MS2 predicts that an atomically thin sheet of 2H epsilon-gallium selenide (2L) has a computed smallest direct gap of 1.967 eV. In experiments on bulk GaSe (P-6m2), the smallest direct gap is 2.13 eV (10 K, quoted from Cingolani 1988).

PBE predicts that rhombohedral MgGaScO4 (R3m, #160) has a computed smallest direct gap of 3.130 eV.

MS2 predicts that an atomically thin sheet of r-boron nitride (R3m, #160) (2L) has a computed smallest direct gap of 5.055 eV. When BN (hexagonal (h-BN), P63/mmc) is measured, the smallest direct gap is 6.45 eV (film, doped, 300 K, photocurrent excitation spectroscopy).

HSE06@PBE predicts that the (11-20) surface of CuPt-ordered GaAlAs2 (R3m) (10.1 Å film) has a computed smallest direct gap of 1.781 eV.

HSE06 gives a sheet of orthorhombic GeS (Pnma) (2 layers) a computed smallest direct gap of 2.168 eV. Measurements on bulk GeS (Pnma) find a smallest direct gap of 1.6 eV (single crystal, room-temperature absorption).

rSCAN gives a sheet of GeC (P63/mmc) (1 layer) a computed smallest direct gap of 2.317 eV.

HSE06@PBE gives a (110)-oriented tetragonal ordered RbCl0.5I0.5 surface (P4/mmm, #123) (11.7 Å thick layer) a computed smallest direct gap of 4.526 eV.

r²SCAN+D3(BJ) gives monoclinic As2Se3 (P21/c) a computed smallest direct gap of 1.837 eV. In the lab, As2Se3 (phase not stated) shows a smallest direct gap of 2.2 eV (single crystal, optical absorption and photoconduction).

PBE0@PBE predicts that a (010)-oriented surface of orthorhombic HfSiO4 (hafnium silicate) (Cmmm, #65) (13.1 Å thick layer) has a computed smallest direct gap of 4.260 eV.

PBE0@PBE gives a (110)-oriented 3C-silicon carbide surface (F-43m, #216) (H-terminated 9.2 Å slab) a computed smallest direct gap of 3.619 eV. When bulk SiC (3C, F-43m) is measured, the smallest direct gap is 6.0 eV (298 K).

HSE06 gives an atomically thin sheet of monoclinic TaInS2Se2 (Pm, #6) (3L) a computed smallest direct gap of 0.510 eV.

HSE06@PBE gives the (100) surface of GaPO4 (I-4) (4.9 Å film) a computed smallest direct gap of 4.906 eV. As measured, bulk GaPO4 (P3121) has a band gap of 7.1 eV.

PBE0@PBE gives the (110) surface of In2TeS (Pmn21) (7.8 Å film) a computed smallest direct gap of 1.919 eV.

HSE06@PBE predicts that the (11-20) surface of rhombohedral GeSe (R3m) (15.7 Å film) has a computed smallest direct gap of 0.920 eV. Measurements on bulk GeSe (Pnma) find a smallest direct gap of 1.15 eV (single crystal, room-temperature absorption).

HSE06 gives an atomically thin sheet of rhombohedral Zn2PBr (R3m, #160) (2L) a computed smallest direct gap of 0.949 eV.

HSE06@PBE gives a (100)-oriented orthorhombic Al2InP3 surface (Imm2, #44) (8.0 Å thick layer) a computed smallest direct gap of 2.520 eV.

rev-vdW-DF2 predicts that an atomically thin sheet of monoclinic Mo2WS3Se3 (Cm, #8) (2L) has a computed smallest direct gap of 1.368 eV.

HSE06@PBE predicts that monoclinic GeSiN2O (Cc, #9) has a computed smallest direct gap of 5.180 eV.

PBEsol predicts that a (110)-oriented surface of GaP (gallium phosphide) (13.5 Å thick layer) has a computed smallest direct gap of 1.614 eV. In the lab, bulk GaP (F-43m) shows a smallest direct gap of 2.77 eV (298 K, spectroscopic ellipsometry).

HSE06@PBE gives a (11-20)-oriented hexagonal lanthanum oxysulfide surface (8.0 Å thick layer) a computed smallest direct gap of 3.966 eV.

PW91 gives an atomically thin sheet of beta-magnesium chloride (2L) a computed smallest direct gap of 5.965 eV. Measurements on bulk MgCl2 (R-3m) find a band gap of 9.2 eV.

HSE06 predicts that a (110)-oriented surface of ZnSe (zinc selenide) (6.0 Å thick layer) has a computed smallest direct gap of 3.061 eV. In the lab, bulk ZnSe (zincblende, F-43m) shows a band gap of 2.67 eV.

PBE gives monoclinic GaAlO3 (C2/m) a computed smallest direct gap of 3.563 eV. As measured, GaAlO3 (alloy, R-3c) has a band gap of 6.45 eV (film, XPS energy-loss onset).

HSE06@PBE gives a (110)-oriented zinc-blende cadmium selenide surface (F-43m, #216) (4.4 Å thick layer) a computed smallest direct gap of 2.676 eV. In the lab, bulk CdSe (sphalerite, F-43m) shows a band gap of 1.7 eV (300 K, direct).